Computed values

HSE06@PBE run on Sr2BiTaO6 [I4/m] finished: calculated Eg = 3.8 eV
PBE run on ordered Hg0.5Zn0.5Te [R3m, rhombohedral], +3.6% (11-20) biaxial strain, out-of-plane dimension fixed finished: lowest zone-center optical phonon frequency (negative if imaginary) = 33.20 cm^-1
MACE-MPA-0 (machine-learned potential) run on CoNi3Si8 [Cmmm, orthorhombic], +0.5% equibiaxial strain in (001) finished: volume = 13 A^3/atom
PW91 run on FeAl2B6 [C2/m, monoclinic] (remark: doubtful: it includes the strain energy of another functional's geometry) finished: formation enthalpy = -0.1 eV/atom
LDA run on rock-salt tin monoselenide finished: VRH shear modulus G = 34.94 GPa, E_Hill = 87.95 GPa, elastic constant C11 = 160.6 GPa, elastic constant C12 = 10.80 GPa, elastic constant C44 = 19.79 GPa, Hill-averaged Poisson ratio = 0.259 [expt.: SnSe (Pnma): Poisson's ratio = 0.37 (ultrasonic pulse echo); SnSe (α, Pnma): shear modulus = 16 GPa, Young's modulus = 39 GPa]
PBEsol run on titanium monocarbide (TiC) [Fm-3m, cubic], cell parameters taken from HfC finished: average DOS within approximately ±0.2 eV of the Fermi level = 0.177 states/eV per atom, average electron speed at the Fermi level = 5.293 10⁵ m/s
LDA run on ordered Zr0.75Ti0.25Si [Pm, monoclinic], under uniaxial strain of -3% in the [010] direction finished: average DOS within approximately ±0.2 eV of the Fermi level = 0.315 states/eV per atom
PBEsol run on CeFeCoGe2 [I-4m2, tetragonal], +2% equibiaxial strain in (001) finished: out-of-plane strain normal to (001) = -1.715 %
PBEsol run on InAl2GaPAs3 [Pm], +0.5% biaxial strain in the (001) plane finished: a = 5.724 Å, lattice parameter b = 4.058 Å, c-axis lattice parameter = 8.089 Å, density = 4.367 g/cc, average nearest-neighbour interatomic distance = 2.439 Å, minimum first-shell distance around P = 2.366 Å
r²SCAN run on KVW2O8 [Imma] finished: maximum local spin moment = 1.760 Bohr magnetons
PBE+D3(BJ) run on AuBiH4 [Cmmm, orthorhombic], at p = 3 GPa finished: a = 6.328 Å, lattice parameter b = 6.809 Å, density = 9.649 g/cc, minimum first-shell distance around Bi = 2.136 Å, distance from bismuth to the furthest atom in its first coordination sphere = 2.136 Å, relative change in volume ΔV/V0 = -7.004 %
PBE run on ScZnTlC2 [P-4m2, tetragonal], at p = 10 GPa (remark: doubtful) finished: average DOS within approximately ±0.2 eV of the Fermi level = 0.122 states/eV per atom
PET-OMAD-S (machine-learned potential) run on ordered Sc0.8Al0.2N [R-3m, rhombohedral], -2.4% equibiaxial strain in (0001) finished: volume = 10 A^3/atom
PBE+D3(BJ) run on alpha-mercuric sulfide, -2.25% equibiaxial strain in (10-10) finished: hole effective mass mh* harmonically averaged over directions = 0.827 m₀, energy difference ΔE with respect to the unstrained lattice = 3.957 meV atom⁻¹, direction-averaged in-plane stress σip (positive for tension) = -1.200 GPa
MACE-MPA-0+D3(BJ) (machine-learned potential) run on Hf3Si3N8 [R3, rhombohedral] finished: incompressibility = 169 GPa
r²SCAN run on ordered W0.5Mo0.5S0.5Te1.5 [P3m1, trigonal] finished: electron effective mass m* = 0.78 m₀
mBJ run on nickel stannate (NiSnO3) [R3c, rhombohedral] finished: electron effective mass m* = 0.36 m₀
PBE run on MnFe2Co8Ni [Cmm2, orthorhombic], -1.2% equibiaxial strain in (001) finished: a = 3.501 Å, lattice parameter b = 10.50 Å, c-axis lattice parameter = 7.236 Å, density = 8.701 g/cc, average nearest-neighbour interatomic distance = 2.458 Å, minimum first-shell distance around Mn = 2.504 Å
PBE run on WPt3 [I4/mmm] finished: average DOS within approximately ±0.2 eV of the Fermi level = 0.714 states/eV per atom, average electron speed at the Fermi level = 4.098 10⁵ m/s
PBEsol run on SrCo2 [Fd-3m, cubic] finished: density = 6.952 g/cc, average nearest-neighbour interatomic distance = 2.738 Å, a = 7.323 Å, mean distance d_avg of the 6 nearest atoms from the Co site = 2.589 Å
CHGNet 0.3.0 (machine-learned potential) run on ordered Ga0.5Al0.5N [P3m1, trigonal], +1.5% equibiaxial strain in (0001) finished: energy difference ΔE with respect to the unstrained lattice = 4.594 meV atom⁻¹, direction-averaged in-plane stress σip (positive for tension) = 4.250 GPa
PBEsol run on Ta3Si3CGe5 [P3m1, trigonal] finished: average DOS within approximately ±0.4 eV of the Fermi level = 0.679 states/eV per atom
revPBE run on ε-iron monosilicide, under uniaxial strain of +2.4% in the [001] direction (remark: doubtful: the gap is so narrow that the bands may be crossed or inverted) finished: calculated smallest valence-to-conduction band gap at the same k-point = 0.137 eV [expt.: unstrained FeSi (cubic FeSi (B20), P213): smallest direct gap = 0.07 eV (single crystal, 7 K, spectroscopic ellipsometry)]
r²SCAN run on TiNbGe4 [F222, orthorhombic] finished: volume = 16 A^3/atom
PBEsol run on ordered Sc0.5In0.25Al0.25N [P4/mmm, tetragonal] (remark: without LO-TO splitting) finished: highest Γ-point phonon frequency = 741 cm^-1
PBEsol run on tetragonal PTO, +1% equibiaxial strain in (001) finished: lowest zone-center optical phonon frequency (negative if imaginary) = 73.34 cm^-1, relative permittivity εr (electronic contribution, averaged over directions) = 7.388, n∞ (orientational average) = 2.718 [expt.: unstrained PbTiO3 (P4mm): electronic permittivity = 6.25, refractive index = 2.668 (ceramic, at 633 nm)]
PBEsol run on Na2AgAl3O6 [C2/c] finished: incompressibility = 147 GPa
LDA run on ordered Mg0.5Zn0.5Br2 [P2/m, monoclinic] (remark: doubtful: it includes the strain energy of another functional's geometry) finished: formation enthalpy = -1.5 eV/atom
EAM (force field) run on Pt2NiAg2Cu7 [Pmm2, orthorhombic], +2% (001) biaxial strain, out-of-plane dimension fixed finished: energy difference ΔE with respect to the unstrained lattice = 7.367 meV atom⁻¹, direction-averaged in-plane stress σip (positive for tension) = 4.406 GPa
PBE run on Cu3Al5 [Pmm2, orthorhombic] finished: average DOS within approximately ±0.2 eV of the Fermi level = 0.334 states/eV per atom
AM05 run on ordered Ga0.2Al0.8Sb [I-4, tetragonal] (remark: doubtful: it includes the strain energy of another functional's geometry) finished: formation enthalpy = -0.1 eV/atom
HSE06@PBE run on zinc-blende GaAs [F-43m] finished: calculated smallest valence-to-conduction band gap at the same k-point = 1.096 eV [expt.: band gap = 1.4 eV (300 K)]